Simulation summary

- HfZrSbP (P-6m2): DFT (PBEsol) volume 20.3 Å³ per atom
- UV2 (P6/mmm): PBEsol+U volume 15.8 Å³ per atom
- rhombohedral intermetallic Zr2NbMo3 (R-3m): mBEEF volume 18.3 Å³ per atom
- orthorhombic BaCdH4F8 (F222): SevenNet-0+D3(BJ) (machine-learned potential) volume 12.6 Å³ per atom
- cubic intermetallic Ir7Pb (Fm-3m): SG4 volume 14.9 Å³ per atom
- tetragonal Ca3AsBrCl2 (P4/mmm): WC volume 27.1 Å³ per atom
- trigonal ordered Cd0.125Mg0.875S0.75Se0.25 (P3m1): PET-MAD-S 1.6 (machine-learned potential) volume 23.9 Å³ per atom
- tetragonal ordered Sr0.8Ba0.2O (I4/m): MACE-MPA-0 (machine-learned potential) volume 18.4 Å³ per atom
- tetragonal PbGe4S3Te2 (I4mm): SevenNet-0 (machine-learned potential) volume 26.1 Å³ per atom
- rhombohedral Fe3NiS6 (iron nickel sulfide) (R-3): PET-OMat-S (machine-learned potential) volume 15.1 Å³ per atom
- trigonal NbMo3Se7Te (P3m1): r2SCAN+D3(BJ) volume 21.4 Å³ per atom
- monoclinic LuWN3 (lutetium tungsten nitride) (C2/m): DFT (PBEsol) volume 13.6 Å³ per atom
- monoclinic intermetallic Pd8Sn2Bi (C2/m), uniaxially strained by -0.8% along [100]: PET-OMAD-S (machine-learned potential) volume 16.5 Å³ per atom
- monoclinic platinum monosilicide (C2/m): HSE06 hybrid DFT volume 15.5 Å³ per atom [experiment: PtSi (Pnma): volume = 14.95 Å³/atom (diffraction)]
- rhombohedral intermetallic Zr4Ru2NiGa (R-3m), uniaxially strained by -0.8% along [0001]: DFT (PBEsol) volume 17.0 Å³ per atom
- Ni4In3Sn2Sb (P3m1), -2.4% biaxial strain in the (0001) plane: DFT (PBEsol) volume 17.9 Å³ per atom
- trigonal Al6Te2Se3S (P3m1): rev-vdW-DF2 volume 26.5 Å³ per atom
- rhombohedral SnSTe (R-3m): r2SCAN+rVV10 volume 27.4 Å³ per atom
- orthorhombic Li4MnNiGe2S8 (Amm2): DFT (PBEsol) volume 19.3 Å³ per atom
- rhombohedral Cd4Zn3S2Se5 (R3m): PET-OMat-S (machine-learned potential) volume 21.0 Å³ per atom
- tetragonal intermetallic ZrIr (P4/mmm): WC volume 17.3 Å³ per atom [experiment: ZrIr (Pm-3m): volume = 18.26 Å³/atom (diffraction)]
- orthorhombic V4Ru8Ga3Si (vanadium ruthenium gallium silicide) (Pmmm), uniaxially strained by -1% along [010]: r2SCAN meta-GGA volume 13.2 Å³ per atom
- monoclinic Ba2SnTe3 (barium tin telluride) (C2/c), (001) biaxial strain, ε = +0.75%: DFT (PBEsol) volume 39.5 Å³ per atom
- hexagonal intermetallic Ti2AgAl3 (P6_3/mmc): EAM (force field) (remark: doubtful: it relaxed to a cell whose proportions differ from the given one's by over 8%) volume 17.5 Å³ per atom